Simulation summary

According to r2SCAN+rVV10, Ni$_3$Zn$_3$Ge$_2$ in #25 has a mean density of states in a window of roughly ±0.2 eV centred on E$_F$ of 0.369 states/eV per atom.

According to PBEsol, ordered Sn$_{0.2}$Si$_{0.8}$C in #156 (-0.75% biaxial strain parallel to (0001)) has an out-of-plane strain normal to (0001) of 0.194 %.

At the AM05 level, Ag$_2$FBr in #38 (remark: doubtful: the cell's symmetry or starting geometry may have kept it from a lower structure) shows an atomic volume of 19.6 Å^3/atom.

According to PBE0, tetragonal lead titanate (uniaxial [001] strain of -2.25%, laterally clamped) has a calculated E$_g$^dir of 4.624 eV.

At the SevenNet-l3i5 (machine-learned potential) level, FeNiB$_2$ in #26 shows an atomic volume of 8.1 Å^3/atom.

According to PET-OMat-S+D3(BJ) (machine-learned potential), zinc-blende AlAs in F-43m (+0.75% biaxial strain in the (001) plane) has a strain energy of 0.774 meV atom⁻¹ and an avg. in-plane stress (+ = tension) of 0.757 GPa.

At the PBE level, ScCr4Mn in P-3m1 shows a net magnetization of 0.00 μB per atom.

According to PBE+U, Li$_2$MnTi$_3$O$_8$ in #166 has a maximum site-projected spin moment of 4.550 Bohr magnetons.

At the RPBE level, ordered CuIn$_{0.5}$Al$_{0.5}$O$_2$ in #164 shows an atomic volume of 12.6 Å^3/atom.

According to PBE+rVV10L, ordered CaZr$_{0.5}$Hf$_{0.5}$O$_3$ in #225 has a conduction-band effective mass of 0.51 m_e.

At the WC level, TiCrMo2N4 in P3m1 (at 2.5 GPa) shows a mean density of states in a window of roughly ±0.2 eV centred on E$_F$ of 0.463 states/eV per atom.

According to PBEsol, BePr3PTe4 in P-43m has a ρ of 5.581 g/cm3, an average distance from each atom to its closest neighbor of 2.698 angstrom, an a of 6.616 angstrom and a first-shell ⟨d⟩ at the Te site of 2.350 angstrom.

At the r2SCAN0+D4 level, mullite-type Bi$_2$Al$_4$O$_9$ (uniaxial strain ∥ [010]: +2%) shows a calculated E$_g$^dir of 5.073 eV.

According to PET-OMat-S (machine-learned potential), an atomically thin sheet of NbWS$_2$Se$_2$ has an enthalpy of formation of -0.83 eV atom⁻¹.

According to LDA, HfZr$_6$CN$_6$ in #8 (-0.75% biaxial strain parallel to (100)) has a mean density of states in a window of roughly ±0.4 eV centred on E$_F$ of 0.295 states/eV per atom, a strain energy of 2.577 meV atom⁻¹ and an avg. in-plane stress (+ = tension) of -4.677 GPa.

According to PBEsol, In2GaN2As in Imm2 has an enthalpy of formation of -0.08 eV atom⁻¹.

At the PBEsol level, SbFeSe$_3$ in #146 (uniaxial strain ∥ [11$\bar{2}$0]: -1.6%) shows a strain averaged over the two transverse directions of 0.652 %.

According to PBEsol, In2Ga3AlN6 in Cm has an atomic volume of 12.4 Å^3/atom.

According to PBE, CoNi$_4$Si$_{10}$ in #166 (uniaxial strain ∥ [0001]: -1.5%) has an a of 3.847 angstrom, a cell parameter along the c axis of 46.20 angstrom, a ρ of 4.833 g/cm3, an average distance from each atom to its closest neighbor of 2.316 angstrom, a smallest first-neighbour distance of nickel of 2.315 angstrom and a largest Ni–ligand distance in the first coordination shell of 2.371 angstrom.

Experimentally, unstrained AlN (wurtzite, P63mc) has a band gap of 6.2 eV (300 K, direct). According to GW (G0W0@PBEsol), wurtzite AlN in P63mc (+0.75% biaxial strain in the (0001) plane) has a calculated electronic band gap of 5.76 eV.

According to PBE+SOC, β-PdZn in #123 has a mean density of states in a window of roughly ±0.2 eV centred on E$_F$ of 0.209 states/eV per atom and a mean Fermi speed of 11.44 10⁵ m/s.

At the PET-OMAD-S+D3(BJ) (machine-learned potential) level, ordered KAlS$_{0.5}$Se$_{1.5}$ in #156 shows an atomic volume of 25.7 Å^3/atom.

According to LDA, gallium(II) sulfide in #187 (+1.5% biaxial strain parallel to (0001)) has a strain energy of 3.846 meV atom⁻¹ and an avg. in-plane stress (+ = tension) of 2.086 GPa.

According to WC, CoPdNi$_2$Si$_8$ in #8 (3 GPa) has a mean density of states in a window of roughly ±0.4 eV centred on E$_F$ of 0.209 states/eV per atom.

At the CHGNet 0.3.0 (machine-learned potential) level, anatase titanium dioxide (-0.75% biaxial strain parallel to (001)) shows a strain energy of 0.904 meV atom⁻¹ and an avg. in-plane stress (+ = tension) of -1.590 GPa.

According to WC, VNb5N6 in P-6m2 has a mean density of states in a window of roughly ±0.4 eV centred on E$_F$ of 0.277 states/eV per atom.

According to PBE, rocksalt hafnium nitride (remark: doubtful) has an average distance from each atom to its closest neighbor of 2.267 angstrom and a mean distance between the hafnium site and the 6 closest atoms of 2.267 angstrom.

At the rSCAN level, TiGeSi2O8 in Immm shows an enthalpy of formation of -2.71 eV atom⁻¹.

When Nb (Im-3m) is measured, the volume is 18.07 Å³/atom (diffraction). At the CHGNet 0.3.0 (machine-learned potential) level, niobium in #229 shows an atomic volume of 18.5 Å^3/atom.

According to PBEsol, ordered Si$_{0.5}$Ge$_{0.5}$O$_2$ in #65 (remark: without LO-TO splitting) has a top zone-centre optical mode of 871 cm^-1.

At the PBE level, Li$_2$ZnNb$_2$O$_7$ in #139 (remark: doubtful) shows a conduction-band effective mass of 0.76 m_e.

According to PBE, lithium indium oxide in #65 has a ρ of 4.653 g/cm3, an average distance from each atom to its closest neighbor of 2.010 angstrom, an a of 7.705 angstrom, a lattice parameter b of 8.287 angstrom, a cell parameter along the c axis of 3.438 angstrom and a mean distance between the indium site and the 4 closest atoms of 2.096 angstrom.